{"formula": "orthorhombic GeTeS", "sg": "I2_12_12_1", "xc": "r2SCAN+rVV10", "remark": "without LO-TO splitting", "highest phonon wavenumber at q = 0 (without LO–TO splitting) [cm⁻¹]": 363}
{"formula": "hexagonal TeO2", "sg": "P6_2", "xc": "HSE", "remark": "without LO-TO splitting", "highest phonon wavenumber at q = 0 (without LO–TO splitting) [cm⁻¹]": 780, "measured": "TeO2 (P43212): highest zone-centre phonon = 786 cm⁻¹ (single crystal, 85 K, Raman scattering)"}
{"formula": "rhombohedral Na2LiAlF6", "sg": "R-3", "xc": "r²SCAN", "remark": "without LO-TO splitting", "highest phonon wavenumber at q = 0 (without LO–TO splitting) [cm⁻¹]": 604}
{"formula": "rhombohedral HfAs2O7", "sg": "R-3", "xc": "r²SCAN", "remark": "without LO-TO splitting", "highest phonon wavenumber at q = 0 (without LO–TO splitting) [cm⁻¹]": 1032}
{"formula": "orthorhombic Ta2O5", "sg": "Cmmm", "xc": "r²SCAN", "remark": "without LO-TO splitting", "highest phonon wavenumber at q = 0 (without LO–TO splitting) [cm⁻¹]": 859}
{"formula": "AgAuH2S2", "sg": "P2/c", "xc": "r2SCAN+D4", "remark": "without LO-TO splitting", "highest phonon wavenumber at q = 0 (without LO–TO splitting) [cm⁻¹]": 2549}
{"formula": "orthorhombic RaCa2F6", "sg": "Immm", "xc": "HSE", "remark": "without LO-TO splitting", "highest phonon wavenumber at q = 0 (without LO–TO splitting) [cm⁻¹]": 369}
{"formula": "monoclinic Be(N3)Cl", "sg": "P2/c", "xc": "r²SCAN", "remark": "without LO-TO splitting", "highest phonon wavenumber at q = 0 (without LO–TO splitting) [cm⁻¹]": 2426}
{"formula": "kalistrontite (K2Sr(SO4)2)", "xc": "r²SCAN", "remark": "without LO-TO splitting", "highest phonon wavenumber at q = 0 (without LO–TO splitting) [cm⁻¹]": 1149}
{"formula": "hexagonal La3CuSnSe7", "sg": "P6_3", "xc": "r²SCAN", "remark": "without LO-TO splitting", "highest phonon wavenumber at q = 0 (without LO–TO splitting) [cm⁻¹]": 260}
{"formula": "monoclinic Mg(SCN)2", "sg": "C2/m", "xc": "r2SCAN+rVV10", "remark": "without LO-TO splitting", "highest phonon wavenumber at q = 0 (without LO–TO splitting) [cm⁻¹]": 2191}
{"formula": "monoclinic LiY2AgS4", "sg": "C2/m", "xc": "r²SCAN", "remark": "without LO-TO splitting", "highest phonon wavenumber at q = 0 (without LO–TO splitting) [cm⁻¹]": 285}
{"formula": "monoclinic HgNbVO6", "sg": "Cm", "xc": "r2SCAN+D4", "remark": "without LO-TO splitting", "highest phonon wavenumber at q = 0 (without LO–TO splitting) [cm⁻¹]": 937}
{"formula": "LiBeF3", "sg": "R3c", "xc": "r2SCAN+rVV10", "remark": "without LO-TO splitting", "highest phonon wavenumber at q = 0 (without LO–TO splitting) [cm⁻¹]": 956}
{"formula": "Ra2AuSb", "sg": "Fm-3m", "xc": "r²SCAN", "remark": "without LO-TO splitting", "highest phonon wavenumber at q = 0 (without LO–TO splitting) [cm⁻¹]": 91}
{"formula": "monoclinic Ca2MgWO6", "sg": "P2_1/c", "xc": "r²SCAN", "remark": "without LO-TO splitting", "highest phonon wavenumber at q = 0 (without LO–TO splitting) [cm⁻¹]": 832, "measured": "highest zone-centre phonon = 836 cm⁻¹ (powder, Raman)"}
{"formula": "rhombohedral AgBiS2", "sg": "R-3m", "xc": "r²SCAN", "remark": "without LO-TO splitting", "highest phonon wavenumber at q = 0 (without LO–TO splitting) [cm⁻¹]": 253}
{"formula": "hexagonal LiEr3SiS7", "sg": "P6_3", "xc": "r2SCAN+rVV10", "remark": "without LO-TO splitting", "highest phonon wavenumber at q = 0 (without LO–TO splitting) [cm⁻¹]": 556}
{"formula": "orthorhombic Na2BeZnP2", "sg": "Ibam", "xc": "r²SCAN", "remark": "without LO-TO splitting", "highest phonon wavenumber at q = 0 (without LO–TO splitting) [cm⁻¹]": 485}
{"formula": "trigonal CaNb2O6", "sg": "P-31m", "xc": "HSE", "remark": "without LO-TO splitting", "highest phonon wavenumber at q = 0 (without LO–TO splitting) [cm⁻¹]": 757, "measured": "CaNb2O6 (Pbcn): highest zone-centre phonon = 904 cm⁻¹ (powder, FT-Raman at room temperature)"}
{"formula": "marcasite FeTe2", "sg": "Pnnm", "xc": "r²SCAN", "remark": "without LO-TO splitting", "highest phonon wavenumber at q = 0 (without LO–TO splitting) [cm⁻¹]": 270}
{"formula": "orthorhombic Ba8Hf7TiO24", "sg": "Amm2", "xc": "r²SCAN", "remark": "without LO-TO splitting", "highest phonon wavenumber at q = 0 (without LO–TO splitting) [cm⁻¹]": 733}
{"formula": "cubic perovskite LiSrF3", "xc": "r²SCAN", "remark": "without LO-TO splitting", "highest phonon wavenumber at q = 0 (without LO–TO splitting) [cm⁻¹]": 494}
{"formula": "trigonal Pb2Fe(CN)6", "sg": "P-3", "xc": "r2SCAN+rVV10", "remark": "without LO-TO splitting", "highest phonon wavenumber at q = 0 (without LO–TO splitting) [cm⁻¹]": 2166}
{"formula": "monoclinic Na2TiO3", "sg": "C2/c", "xc": "r²SCAN", "remark": "without LO-TO splitting", "highest phonon wavenumber at q = 0 (without LO–TO splitting) [cm⁻¹]": 797}
{"formula": "2H-NaTaS2", "xc": "r²SCAN", "remark": "without LO-TO splitting", "highest phonon wavenumber at q = 0 (without LO–TO splitting) [cm⁻¹]": 395}
{"formula": "monoclinic In(TeO3)F", "sg": "P2_1/c", "xc": "r2SCAN+rVV10", "remark": "without LO-TO splitting", "highest phonon wavenumber at q = 0 (without LO–TO splitting) [cm⁻¹]": 719}
{"formula": "Li2CdGeO4", "sg": "Pmn21", "xc": "r²SCAN", "remark": "without LO-TO splitting", "highest phonon wavenumber at q = 0 (without LO–TO splitting) [cm⁻¹]": 773}
{"formula": "Li3AlF6", "sg": "R-3", "xc": "GGA-PBEsol", "remark": "without LO-TO splitting", "highest phonon wavenumber at q = 0 (without LO–TO splitting) [cm⁻¹]": 580}
{"formula": "monoclinic VO2F", "sg": "Cc", "xc": "r²SCAN", "remark": "without LO-TO splitting", "highest phonon wavenumber at q = 0 (without LO–TO splitting) [cm⁻¹]": 1045}
{"formula": "monoclinic BiAsO3", "sg": "P2_1/c", "xc": "HSE06+D3", "remark": "without LO-TO splitting", "highest phonon wavenumber at q = 0 (without LO–TO splitting) [cm⁻¹]": 795}
{"formula": "tetragonal PbAl2Te4", "sg": "I422", "xc": "r2SCAN+rVV10", "remark": "without LO-TO splitting", "highest phonon wavenumber at q = 0 (without LO–TO splitting) [cm⁻¹]": 348}